{"formula": "MgSiO3 ilmenite", "xc": "PET-OMAD-S (machine-learned potential)", "average volume per atom [Å³/atom]": 9, "lab value": "volume = 8.75 Å³/atom (diffraction)"}
{"formula": "Li1 O6 Sc1 Zr2", "sg": "R3", "xc": "TASK", "remark": "doubtful", "hole effective mass (harmonic mean over directions) [m₀]": 3.418}